Simulation summary

Within MACE-MPA-0+D3(BJ) (machine-learned potential), barium calcium titanium oxide (BaCaTi2O6) (space group #107) (remark: doubtful: it relaxed to a cell whose proportions differ from the given one's by over 8%; without LO-TO splitting) is found to have a top zone-centre optical mode of 814 cm⁻¹.
scandium titanium oxide (Sc4Ti3O12) (space group #148) was studied in DFT (PBE) (remark: without LO-TO splitting), where its top zone-centre optical mode equals 737 cm⁻¹.
intermetallic Fe2Co3Pt (space group #65) was studied in EAM (force field) (remark: without LO-TO splitting), where its top zone-centre optical mode equals 319 cm⁻¹.
gallium aluminum oxide (GaAlO3) (space group #161) (ε_[0001] = -2%, uniaxial) was studied in DFT (PBE) (remark: without LO-TO splitting), where its top zone-centre optical mode equals 698 cm⁻¹.
scandium aluminum nitride (ScAlN2) (space group #156) (under 8 GPa pressure) was studied in DFT (PBE) (remark: without LO-TO splitting), where its top zone-centre optical mode equals 687 cm⁻¹.
2H-gallium antimonide (-1% biaxial strain parallel to (10-10)) was studied in DFT (PBEsol) (remark: without LO-TO splitting), where its top zone-centre optical mode equals 226 cm⁻¹. In the lab, unstrained GaSb (zinc blende, F-43m) shows a highest zone-centre phonon of 225.6 cm⁻¹ (Raman scattering).
stannite CZTSe (+0.5% biaxial strain parallel to (100)) was studied in DFT (PBE) (remark: without LO-TO splitting), where its top zone-centre optical mode equals 212 cm⁻¹. In experiments on unstrained Cu2ZnSnSe4 (I-4), the highest zone-centre phonon is 236 cm⁻¹ (powder, Raman).
Within PBE+D3(BJ), Al4Se3S (space group #156) (remark: without LO-TO splitting) is found to have a top zone-centre optical mode of 471 cm⁻¹.
Within SevenNet-l3i5 (machine-learned potential), lead mercury telluride (PbHgTe2) (space group #156) (remark: without LO-TO splitting) is found to have a top zone-centre optical mode of 120 cm⁻¹.
CaMgAsCl (space group #25) was studied in DFT (PBE) (remark: without LO-TO splitting), where its top zone-centre optical mode equals 321 cm⁻¹.
hexagonal InGaO3 (ε_[0001] = +1.5%, uniaxial) was studied in DFT (PBEsol) (remark: without LO-TO splitting), where its top zone-centre optical mode equals 629 cm⁻¹.
Tl2Ga2SbBi3 (space group #6) was studied in MACE-MPA-0 (machine-learned potential) (remark: without LO-TO splitting), where its top zone-centre optical mode equals 134 cm⁻¹.
GeSb2S2Te2 (space group #160) ((0001) biaxial strain, ε∥ = +3%, ε⊥ = 0) was studied in rVV10 (remark: without LO-TO splitting), where its top zone-centre optical mode equals 204 cm⁻¹.
Within PET-OMat-S (machine-learned potential), copper cadmium lead telluride (Cu2CdPbTe4) (space group #121) (remark: without LO-TO splitting) is found to have a top zone-centre optical mode of 161 cm⁻¹.
α-Zr (space group P63/mmc) was studied in r2SCAN meta-GGA (remark: without LO-TO splitting), where its top zone-centre optical mode equals 145 cm⁻¹.
magnesium lanthanum nickel sulfide (MgLaNi2S6) (space group #225) was studied in PET-OMat-S (machine-learned potential) (remark: without LO-TO splitting), where its top zone-centre optical mode equals 394 cm⁻¹.